First-principles data

* ordered InSe₀.₇₅S₀.₂₅ in No. 156, ε_[11̄00] = +0.5%, uniaxial: MACE-MPA-0+D3(BJ) (machine-learned potential) cell volume per atom 29.5 Å³/atom
* ordered Sn₀.₅Ge₀.₅O₂ in No. 14: PET-OMat-S (machine-learned potential) cell volume per atom 11.1 Å³/atom
* MnCdO₂ in No. 12, ε_[100] = +0.8%, uniaxial: DFT-PBE cell volume per atom 12.4 Å³/atom
* Cu₂AgCo in No. 65: EAM (force field) cell volume per atom 13.3 Å³/atom
* ordered GeS₀.₅Se₀.₅ in No. 166: DFT-PBEsol cell volume per atom 20.2 Å³/atom
* ZnSnCTe in I212121, -2% biaxial strain in the (001) plane: DFT-PBE cell volume per atom 21.9 Å³/atom
* Ga₃Fe₂MnO₉ in No. 63: PBE+U cell volume per atom 10.9 Å³/atom
* ZnPbSe₂ in No. 187, external pressure of 1 GPa: DFT (LDA) cell volume per atom 27.9 Å³/atom
* Ca₂OF₂ in No. 65, external pressure of 3 GPa: PET-OMat-S (machine-learned potential) cell volume per atom 14.3 Å³/atom
* Co₆BGe₄ in No. 194: DFT-PBE cell volume per atom 12.6 Å³/atom
* B₄NPAs₂ in No. 25: PBE+D3(BJ) cell volume per atom 14.8 Å³/atom
* Y₂Mg₃P₄ in No. 215: DFT-PBE cell volume per atom 27.0 Å³/atom
* GaCdCuO₃ in No. 156, external pressure of 12 GPa: DFT-PBEsol cell volume per atom 10.3 Å³/atom
* MgZn4O5 in P3m1, P3m1 order with 10% unlike pairs: DFT-PBEsol cell volume per atom 11.9 Å³/atom
* Sn₇La₃ in No. 65: DFT-PBEsol cell volume per atom 27.4 Å³/atom [measured: volume = 28.15 Å³/atom (293 K, diffraction)]
* Ru₂PbSrO₆ in No. 121, (110) plane strained biaxially by -1%: DFT-PBEsol cell volume per atom 11.9 Å³/atom
* TiSi₂C₃ in No. 119, (001) plane strained biaxially by -1%: DFT (LDA) cell volume per atom 10.9 Å³/atom
* Al2S3 in R-3c: PET-MAD-S 1.6 (machine-learned potential) cell volume per atom 17.3 Å³/atom
* ZnSiO3 in C2/m, -2.25% uniaxial strain along [010]: DFT-PBEsol cell volume per atom 9.3 Å³/atom [measured: unstrained ZnSiO3 (C2/c): volume = 11.05 Å³/atom (diffraction)]
* ScTiLa₂O₆ in No. 148: SevenNet-0 (machine-learned potential) cell volume per atom 13.0 Å³/atom
* Al₈MoTi₃ in No. 38, ε_[100] = +0.75%, uniaxial: EAM (force field) cell volume per atom 17.1 Å³/atom
* Cd₆S₅Se in No. 164: PET-OMAD-S (machine-learned potential) cell volume per atom 20.2 Å³/atom
* Mo₂WNbGe₈ in No. 47, ε_[100] = -1%, uniaxial: DFT-PBEsol cell volume per atom 15.1 Å³/atom
* ordered AlSb₀.₅As₀.₅ in No. 115, P222 ordering: DFT-PBEsol cell volume per atom 26.0 Å³/atom